Simulation summary

orthorhombic perovskite BaTiO3, (010)-plane biaxial strain: +1.5%, cell clamped out of plane
functional: DFT (PBEsol)
electron band mass: 0.76 m0
experimental value: unstrained BaTiO3 (phase not stated): electron mass 10 m_e (smallest effective mass, slightly oxygen-deficient)

B2 MgAu, pressure: 12 GPa
functional: DFT (PBEsol)
DOS near E_F (about ±0.2 eV): 0.248 states/eV per atom
⟨v_F⟩: 13.24 10⁵ m/s
melting temperature T_m: 2076 K
experimental value: MgAu (Pm-3m) at ambient pressure: melting point 1423 K (thermal analysis)

Sn2TeSe, two-dimensional (2D) nanosheet, same cell size and shape as Ge2TeSe
functional: DFT (PBE)
DOS near E_F (about ±0.2 eV): 0.098 states/eV per atom

MoCrC2S2 in P2/m
functional: DFT (PBEsol)
V/N: 12.9 A^3/atom

SiGe in P3m1, +1.2% [11-20] uniaxial strain
functional: SCAN
V/N: 21.5 A^3/atom

Pd3Cd3Sb2 in Pm
functional: PET-OMat-S (machine-learned potential)
remark: without LO-TO splitting
top zone-centre optical mode: 173 1/cm

WMoO6 in Fm-3m, biaxially strained by +1.2% in the (001) plane
functional: r2SCAN meta-GGA
density: 5.559 g/cm^3
average nearest-neighbor distance: 1.892 Å
shortest Mo–neighbor distance in the first coordination shell: 1.863 Å
longest Mo–neighbour distance in the first coordination sphere: 1.936 Å
out-of-plane strain ε_⊥ for the (001) orientation: -0.181 %

RbTlNiO2 in Cccm
functional: PBE+U
formation enthalpy: -0.92 eV per atom

AuZnP3 in C2/m
functional: DFT (PBE)
DOS near E_F (about ±0.2 eV): 0.229 states/eV per atom

NiSi in Pmmn, +2.4% [010] uniaxial strain
functional: DFT (PBEsol)
longest Ni–neighbour distance in the first coordination sphere: 2.654 Å
mean strain normal to the load axis: -1.208 %

Al2SbAs in R3m
functional: DFT (PBE)
cell parameter a: 4.230 Å
unit-cell parameter c: 20.77 Å
density: 3.879 g/cm^3
average nearest-neighbor distance: 2.542 Å
shortest Al–neighbor distance in the first coordination shell: 2.488 Å
longest Al–neighbour distance in the first coordination sphere: 2.689 Å

W7Mo in C2/m, +1.6% uniaxial strain along [010]
functional: DFT (PBE)
V/N: 16.2 A^3/atom

CrMnTe2 in P-3m1
functional: r2SCAN meta-GGA
remark: doubtful: it relaxed to a cell whose proportions differ from the given one's by over 8%
DOS near E_F (about ±0.2 eV): 0.480 states/eV per atom
⟨v_F⟩: 4.274 10⁵ m/s
spin polarization near E_F: 60.32 %
largest atomic spin magnetic moment: 4.382 μ_B
energy relative to the Pmma phase: 10.72 meV/atom

SnO2 in P3121
functional: r2SCAN+D3(BJ)
remark: doubtful
hole effective mass (harmonic mean over directions): 3.405 m0

CSi5 in P31m
functional: PET-OMat-S (machine-learned potential)
lowest ω_opt(Γ) (< 0 if imaginary): 134.5 1/cm

Zn2PbGeO6 in R3
functional: DFT (PBE)
theoretical minimum direct energy gap: 0.181 eV

NbW2Ge6 in C222
functional: PET-MAD-S 1.6 (machine-learned potential)
G_VRH: 115.9 GPa
VRH-averaged elastic modulus E: 279.9 GPa

Ba2BiNbO6 in P4/mmm
functional: DFT-LDA
DOS near E_F (about ±0.2 eV): 0.108 states/eV per atom

HfGeO4 in Pmn21
functional: CHGNet 0.3.0 (machine-learned potential)
V/N: 11.2 A^3/atom
experimental value: HfGeO4 (I41/a): volume 10.34 Å³/atom (diffraction)

Y2Ga3Al2N7 in R3m
functional: PET-OMAD-S+D3(BJ) (machine-learned potential)
remark: without LO-TO splitting
top zone-centre optical mode: 708 1/cm

Lu3CuS3Te2 in P-62m, biaxially strained by +3% in the (10-10) plane
functional: B3LYP
theoretical band gap: 2.75 eV

rhombohedral Ba2BiSbO6
functional: r2SCAN meta-GGA
formation enthalpy: -2.24 eV per atom

B6N5Sb in P-62m
functional: GFN1-xTB (tight binding)
elastic constant C33: 38.33 GPa
elastic constant C44: 5.35 GPa

ScNbO4 in Cmmm
functional: DFT (PBE)
lowest ω_opt(Γ) (< 0 if imaginary): -150.2 1/cm

TiNbCo4 in F-43m, biaxially strained by -1.5% in the (001) plane
functional: SevenNet-l3i5 (machine-learned potential)
energy difference ΔE with respect to the unstrained lattice: 3.987 meV/atom
mean in-plane stress σ_∥ (positive = tensile): -3.420 GPa

LaCoO3 in Imma, FM
functional: DFT (PBE)
formation enthalpy: -2.20 eV per atom
experimental value: LaCoO3 (R-3c): formation enthalpy -2.554 eV/atom (powder, 298.15 K, acid solution calorimetry)

Li4Er4Co7Ni3 in R-3m
functional: DFT (PBE)
cell parameter a: 4.986 Å
unit-cell parameter c: 35.81 Å

Cd2SSe in P3m1, +3% biaxial strain in the (11-20) plane
functional: PBE+D3
lowest ω_opt(Γ) (< 0 if imaginary): 37.02 1/cm

rock-salt HfN
functional: DFT (PBEsol)
remark: doubtful
polycrystalline Poisson's ratio ν (Hill average): 0.253
longitudinal sound velocity v_l (polycrystalline): 6.037 km s⁻¹
experimental value: Poisson's ratio 0.28 (sound velocity)

In5Ga3N8 in P-4, biaxially strained by -0.5% in the (001) plane
functional: DFT (PBE)
cell parameter a: 4.848 Å
unit-cell parameter c: 9.718 Å
density: 6.509 g/cm^3
average nearest-neighbor distance: 2.043 Å
shortest In–neighbor distance in the first coordination shell: 2.162 Å
longest In–neighbour distance in the first coordination sphere: 2.185 Å

In2SbCl in Pmn21, -2% [010] uniaxial strain
functional: DFT (PBEsol)
theoretical band gap: 0.23 eV

PtCu2Al3 in P4/mmm
functional: DFT (PBEsol)
formation enthalpy: -0.46 eV per atom